[DFT-HSE06] Co2PtPd (P4/mmm), +0.5% uniaxial strain along [001]: density of states within about 0.2 eV of the Fermi level = 0.455 states/eV per atom, spin polarisation near the Fermi level = -53.68 %, largest spin moment on one atom = 2.374 μB
[GFN1-xTB (tight binding)] hexagonal NbMo3S2Se6 (P-6m2) (remark: doubtful: it relaxed to a cell whose proportions differ from the given one's by over 8%; without LO-TO splitting): highest zone-center phonon frequency = 352 cm-1
[DFT-r2SCAN] triclinic CuHgGe2P3As (P1): density = 5.690 g/cm³, mean distance to the nearest neighbour = 2.331 Å, lattice constant a = 5.545 Å, lattice constant b = 5.581 Å, lattice constant c = 6.686 Å, mean distance from the Cu site to its 4 nearest neighbours = 2.296 Å
[DFT-PBEsol] YLuAu6 (Pmm2), -0.75% uniaxial strain along [001]: volume = 18.8 Å³/atom
[PET-OMat-S (machine-learned potential)] cubic Mo7Co (Im-3m): shear modulus (Hill average) = 97.92 GPa, Young's modulus (Hill average) = 257.9 GPa, elastic constant C11 = 354.2 GPa, elastic constant C12 = 175.0 GPa, elastic constant C44 = 103.9 GPa, Poisson's ratio (Hill average) = 0.317
[B1WC] tetragonal CsRb2ReO4 (P-42_1m): theoretical band gap = 3.27 eV
[DFT-r2SCAN] orthorhombic CuCrO4 (Cmcm), +0.8% uniaxial strain along [100] (remark: doubtful: this method may have relaxed the cell to another structure than the given one): volume = 11.6 Å³/atom
[DFT-r2SCAN] tetragonal Pd12AuSn3 (P4/mmm), +1% uniaxial strain along [001]: lattice constant a = 3.990 Å, lattice constant c = 16.08 Å, density = 11.87 g/cm³, mean distance to the nearest neighbour = 2.807 Å, shortest distance from Pd to its first shell of neighbours = 2.788 Å, longest distance from Pd to its first shell of neighbours = 2.865 Å
[HLE17] cubic IrAg7 (Fm-3m): theoretical band gap = 0.00 eV
[r2SCAN+D3(BJ)] orthorhombic CClN (Imm2) (remark: doubtful): volume = 21.5 Å³/atom; vs experiment: CClN (Pmmn): volume 21.63 Å³/atom (diffraction)
[DFT-HSE06] rhombohedral ordered K0.5Li0.5NbS3 (R3), +3% biaxial strain in the (10-10) plane: theoretical band gap = 1.99 eV
[DFT-PBEsol] rhombohedral Ti3Te4 (R-3), -2% biaxial strain in the (0001) plane: theoretical band gap = 0.00 eV
[DFT-PBEsol] tetragonal MnFePt2Ni4 (P-4m2): volume = 11.9 Å³/atom
[PET-OMat-S (machine-learned potential)] orthorhombic Ta5Ga6 (Cmmm), at 10 GPa: volume = 15.6 Å³/atom
[DFT-PBEsol] cubic MgZrIrAl (F-43m): volume = 16.3 Å³/atom
[DFT (LDA)] orthorhombic MgGeO3 (Pbca), -1.5% biaxial strain in the (001) plane: hole mass (harmonic mean over directions) = 6.116 m_e